Computed values

Within r2SCAN meta-GGA, CuZr2 [C2/m] (remark: doubtful: it includes the strain energy of another functional's geometry) is found to have a formation energy of -0.08 eV per atom. As measured, CuZr2 (I4/mmm) has a formation enthalpy of -33 kJ/mol (by calorimetry).
ordered Cd0.5Zn0.5O [P3m1] was studied in DFT (PBEsol), where its formation energy equals -1.21 eV per atom.
Within rSCAN, hafnium oxide [Pca21] (remark: doubtful: it includes the strain energy of another functional's geometry) is found to have a formation energy of -3.92 eV per atom. In the lab, HfO2 (monoclinic, P21/c) shows a formation enthalpy of -1144.7 kJ/mol (298 K).
Within DFT (PBEsol), CoPtNi [P3m1] is found to have a formation energy of 0.01 eV per atom.
Within DFT (PBEsol), ZrAs2 [Pnma] (remark: doubtful: it includes the strain energy of another functional's geometry) is found to have a formation energy of -0.91 eV per atom.
ZnCdSn2O6 [R3] was studied in DFT (PBEsol), where its formation energy equals -1.56 eV per atom.
B27 titanium monosilicide was studied in BLYP, where its formation energy equals -0.56 eV per atom. When TiSi (Pnma) is measured, the formation enthalpy is -0.85 eV/atom (orthorhombic).
NbWSe4 [Cm] was studied in DFT (PBE) (remark: doubtful: it includes the strain energy of another functional's geometry), where its formation energy equals -0.67 eV per atom.
Within PBE+D3(BJ), ordered Al0.75Ga0.25P [P-43m] is found to have a formation energy of -0.54 eV per atom.
Within DFT (PBE), MgCdZnO3 [P3m1] is found to have a formation energy of -1.66 eV per atom.
AlIn2GaP4 [P-42m] was studied in PET-OMat-S+D3(BJ) (machine-learned potential), where its formation energy equals -0.32 eV per atom.
Within MACE-MPA-0+D3(BJ) (machine-learned potential), InAlGa2O6 [R3] is found to have a formation energy of -2.27 eV per atom.
Within WC, InGaPAs [R3m] is found to have a formation energy of -0.22 eV per atom.
A sheet of GaSbSe2Te [R3m] (1 layer) was studied in MACE-MPA-0+D3(BJ) (machine-learned potential), where its formation energy equals -0.23 eV per atom.
LiSi2N3 [Cmc21] was studied in DFT (PBE) (remark: doubtful: it includes the strain energy of another functional's geometry), where its formation energy equals -1.17 eV per atom.
Within DFT (PBE), cubic rubidium hexabromostannate is found to have a formation energy of -1.32 eV per atom.